First-principles data

Task: estimate the revPBE+D3 result for Ba2BiFeS5 [Pnma].
Answer: calculated direct gap E_g^dir 0.78 eV
In experiments on Ba2BiFeS5 (Pnma), the band gap is 1.28 eV (orthorhombic Pnma, powder, UV-vis-NIR absorption).

Q: What does HSE06, corrected for spin-orbit coupling give for anti-La2O3-type Mg3Sb2?
A: The calculated direct gap E_g^dir is 1.63 eV.

Q: What does LC-ωPBE give for Ag5SbS4 [Cmc21] (on the r2SCAN structure)?
A: The calculated direct gap E_g^dir is 6.20 eV.
Experimentally, it has a band gap of 1.6 eV (stephanite).

Task: estimate the HSEsol result for Rh2S3 (rhodium(III) sulfide) [Pbcn].
Answer: calculated direct gap E_g^dir 1.15 eV
Experimentally, it has a band gap of 0.8 eV (300 K, thermal activation).